Simulation summary

We ran DFT (r2SCAN) on monoclinic Sc₃AlIn₂N₆ (C2/m) and found that its volume is 11.4 Å³/atom.

We ran PET-OMat-S (machine-learned potential) on rhombohedral Cd₈TeS₃Se₄ (R3m) and found that its volume is 29.2 Å³/atom.

We ran PBEsol+D3(BJ)-ATM on ilmenite-type NaNbO3 (R-3) and found that its volume is 12.4 Å³/atom. When it is measured, the volume is 12.83 Å³/atom (diffraction).

When orthorhombic TiSnO₄ (Cmmm) is calculated with DFT (PBEsol), the volume is 11.3 Å³/atom.